When Na2SrSnS4 (R3c) is measured, the volume is 24.32 Å³/atom (296 K, diffraction). When Na2SrSnS4 in I-42m is calculated with PBEsol, the mean atomic volume is 24.9 Å³/atom.

In experiments on Ag (Fm-3m), the volume is 17.06 Å³/atom (diffraction). When Ag in R-3m is calculated with GFN1-xTB (tight binding), the mean atomic volume is 18.9 Å³/atom.